Compound	Space group	experiment	Method	Result
MgCdVO4	Cm, No. 8	-	DFT-r2SCAN	highest zone-centre vibration of the computed cell 736.0 cm⁻¹; largest spin moment on one atom 0.850 μB
ZrFe2Si2	I4/mmm	-	MGGAC	density of states within about 0.2 eV of the Fermi level 0.586 states/eV per atom
Gd2Si2O7	C2/m, No. 12	Gd2Si2O7 (P-1): volume = 12.29 Å³/atom (diffraction)	DFT-HSE06	volume 13 Å³/atom
SrMg2PtGa	I4mm	-	PET-OMAD-S (machine-learned potential)	energy of formation -0.6 eV/atom
Ta3Ru	Fm-3m	-	DFT-HSE06	density of states within about 0.2 eV of the Fermi level 0.520 states/eV per atom; mean Fermi velocity 5.377 10⁵ m/s
CaRuO4	I4_1/a, No. 88	-	DFT-HSE06	theoretical smallest direct gap 2.210 eV; largest spin moment on one atom 0.949 μB
Ag4SiGeSe6	Cm	-	DFT-PBEsol	volume 25 Å³/atom
Ba3InO	Pm-3m, No. 221	-	PET-OMAD-S (machine-learned potential)	shear modulus (Hill average) 15.69 GPa; Young's modulus (Hill average) 40.65 GPa; elastic constant C11 49.65 GPa; elastic constant C12 24.82 GPa; elastic constant C44 18.35 GPa; Poisson's ratio (Hill average) 0.295